Q: What does GGA-PBEsol give for CuAl2 [P4/mmm]?
A: The density of states within about 0.2 eV of the Fermi level is 0.293 states/eV per atom, the Drude plasma energy (mean over directions) is 7.995 eV, the Drude plasma energy (in the basal plane) is 7.515 eV, the Drude plasma energy (along c) is 8.879 eV, the resistivity times mean free path, ρλ (mean over directions) is 9.355 10⁻¹⁶ Ω m² and the resistivity times mean free path, ρλ (in the basal plane) is 10.33 10⁻¹⁶ Ω m².

Q: What does PW91 give for ZrAl3 [Pm-3m] (on the lattice of ZrIr3)?
A: The density of states within about 0.2 eV of the Fermi level is 0.418 states/eV per atom and the mean Fermi velocity is 7.425 10⁵ m/s.

Task: estimate the r2SCAN meta-GGA result for Al [I41/amd].
Answer: density of states within about 0.2 eV of the Fermi level 0.462 states/eV per atom, mean Fermi velocity 14.61 10⁵ m/s, Drude plasma energy (mean over directions) 12.67 eV, Drude plasma energy (in the basal plane) 12.39 eV, Drude plasma energy (along c) 13.23 eV and resistivity times mean free path, ρλ (mean over directions) 4.912 10⁻¹⁶ Ω m²
Experimentally, Al (Fm-3m) has a plasma energy of 14.8 eV, a plasma energy of 15.3 eV (Drude fit to optical data) and a product of resistivity and mean free path of 7.6 10⁻¹⁶ Ω m² (single crystal, by Fuchs' model, residual resistivity against thickness). Experimentally, Al (fcc, Fm-3m) has a plasma energy of 14.75 eV (optical).

Q: What does GGA-PBEsol give for LaTl [Pm-3m] (on the lattice of CaTl)?
A: The density of states within about 0.2 eV of the Fermi level is 0.964 states/eV per atom and the mean Fermi velocity is 2.700 10⁵ m/s.

Q: What does r2SCAN meta-GGA give for Pt2CuIn [P4/mmm] (on the lattice of Pt2CuAl)?
A: The density of states within about 0.2 eV of the Fermi level is 0.192 states/eV per atom and the mean Fermi velocity is 8.152 10⁵ m/s.

Q: What does LDA (VWN) give for alpha-Sn [Fd-3m] (+4.5% biaxial strain in the (001) plane)?
A: The density of states within about 0.2 eV of the Fermi level is 0.139 states/eV per atom.

Task: estimate the LDA (VWN) result for MoSi2-type Ti2Pd [I4/mmm] (+1.5% biaxial strain in the (001) plane).
Answer: density of states within about 0.2 eV of the Fermi level 0.631 states/eV per atom and mean Fermi velocity 4.156 10⁵ m/s

Q: What does r2SCAN meta-GGA give for Zn3In2 [R-3m]?
A: The density of states within about 0.2 eV of the Fermi level is 0.257 states/eV per atom, the Drude plasma energy (mean over directions) is 8.123 eV, the Drude plasma energy (in the basal plane) is 8.447 eV, the Drude plasma energy (along c) is 7.432 eV, the resistivity times mean free path, ρλ (mean over directions) is 10.30 10⁻¹⁶ Ω m² and the resistivity times mean free path, ρλ (in the basal plane) is 9.809 10⁻¹⁶ Ω m².

Task: estimate the GGA-PBEsol result for AgCuGa [P3m1].
Answer: density of states within about 0.2 eV of the Fermi level 0.303 states/eV per atom, mean Fermi velocity 9.784 10⁵ m/s, shear modulus (Hill average) 27.92 GPa, Young's modulus (Hill average) 77.42 GPa, elastic constant C11 151.0 GPa and elastic constant C12 104.0 GPa

Task: estimate the GGA-PBE result for B19 WIr [Pmma] (+1.5% biaxial strain in the (001) plane, other dimensions held).
Answer: density of states within about 0.2 eV of the Fermi level 0.641 states/eV per atom, mean Fermi velocity 5.579 10⁵ m/s, energy relative to the unstrained cell 17.22 meV/atom and mean in-plane stress, positive in tension 11.71 GPa

Task: estimate the LAK result for Ti4CN3 [Pm-3m].
Answer: density of states within about 0.2 eV of the Fermi level 0.376 states/eV per atom

Q: What does GGA-PBEsol give for SrMgSi [P-6m2]?
A: The density of states within about 0.2 eV of the Fermi level is 0.540 states/eV per atom, the mean Fermi velocity is 2.860 10⁵ m/s, the shear modulus (Hill average) is 24.20 GPa, the Young's modulus (Hill average) is 60.02 GPa, the elastic constant C11 is 94.48 GPa and the elastic constant C12 is 31.27 GPa.

Task: estimate the PW91 result for NbCu [P63/mmc] (remark: doubtful).
Answer: density of states within about 0.2 eV of the Fermi level 0.671 states/eV per atom and mean Fermi velocity 2.674 10⁵ m/s

Q: What does DFT-LDA give for In2GaAs3 [P-3m1] (remark: doubtful)?
A: The density of states within about 0.2 eV of the Fermi level is 0.500 states/eV per atom.

Q: What does r2SCAN meta-GGA give for rock-salt NbC (at 1.5 GPa)?
A: The density of states within about 0.2 eV of the Fermi level is 0.351 states/eV per atom, the mean Fermi velocity is 8.483 10⁵ m/s, the Drude plasma energy (mean over directions) is 7.695 eV and the resistivity times mean free path, ρλ (mean over directions) is 7.135 10⁻¹⁶ Ω m².

Task: estimate the DFT-LDA result for AlB2-type ScB2 [P6/mmm].
Answer: density of states within about 0.2 eV of the Fermi level 0.305 states/eV per atom and mean Fermi velocity 6.040 10⁵ m/s